Computed values

Q: What does DFT (PBEsol) give for AgCrSeTe (No. 160) (ε_biax = -1.5% in the (0001) plane)?
A: The magnetization M is 0.8 μ_B/atom.

Task: estimate the r2SCAN meta-GGA result for SrBaRu2O6 (Fm-3m) (at 4 GPa).
Answer: magnetization M 0.4 μ_B/atom

Q: What does DFT (PBE) give for Ti₃Cr₂Mn₇ (No. 164)?
A: The magnetization M is 0.1 μ_B/atom.

Q: What does DFT (PBEsol) give for Li₄Co₃OF₈ (No. 8)?
A: The magnetization M is 0.6 μ_B/atom.

Task: estimate the LDA+U result for Sr2CrMoO6 (Fm-3m) (remark: doubtful).
Answer: magnetization M 0.2 μ_B/atom

Q: What does HSE06 hybrid DFT give for K3NaCrCl6 (R-3m) (at 4 GPa)?
A: The magnetization M is 0.4 μ_B/atom.

Task: estimate the DFT (PBE) result for L12 Fe3Pt (Pm-3m) (+1% biaxial strain in the (001) plane).
Answer: magnetization M 2.1 μ_B/atom
In experiments on unstrained Fe0.75Pt0.25 (Pm-3m), the saturation moment per atom is 2.15 μB.

Task: estimate the revPBE result for rock-salt manganous sulfide (under 6 GPa pressure) (remark: not the ground state; doubtful).
Answer: magnetization M 2.2 μ_B/atom